Hg<sub>3</sub>Zn<sub>3</sub>Se<sub>4</sub>Te<sub>2</sub> in Cm, biaxially strained by +1.6% in the (100) plane by SG4 => volume 27.7 Å³ per atom
C<sub>5</sub>H<sub>11</sub>NO<sub>2</sub> in P2<sub>1</sub>/c, 4 GPa by MACE-MPA-0+D3(BJ) (machine-learned potential) => volume 7.6 Å³ per atom [lab value: C5H11NO2 (P21/c) at ambient pressure: volume = 8.79 Å³/atom (100 K, diffraction)]
CaInSn in P6<sub>3</sub>/mmc by GGA-PBEsol => volume 26.1 Å³ per atom
Co<sub>2</sub>NiCu in P2<sub>1</sub>/m, ε_[100] = +1.5%, uniaxial by EAM (force field) => volume 11.3 Å³ per atom
ordered Be<sub>3</sub>Cd<sub>0.5</sub>Hg<sub>0.5</sub>S<sub>4</sub> in F-43m by r²SCAN => volume 17.0 Å³ per atom
Pt3Ni3Cd2 in Pmmm by SevenNet-0 (machine-learned potential) => volume 14.8 Å³ per atom
BaVMnP<sub>2</sub> in I-4m2 by GGA-PBEsol (remark: doubtful) => volume 18.6 Å³ per atom
MgHgZnS3 in Imm2 by HSE => volume 22.8 Å³ per atom
ordered AlP<sub>0.5</sub>As<sub>0.5</sub> in R3m by GFN1-xTB (tight binding) => volume 21.4 Å³ per atom
HfRuSi in Pnma by GGA-PBEsol => volume 15.5 Å³ per atom
RuAl<sub>2</sub> in I4/mmm by GGA-PBEsol => volume 13.7 Å³ per atom
CO<sub>2</sub> in P4<sub>2</sub>/mnm, 1 GPa by SCAN+rVV10 => volume 12.1 Å³ per atom [lab value: CO2 (Pa-3) at ambient pressure: volume = 14.82 Å³/atom (150 K, diffraction)]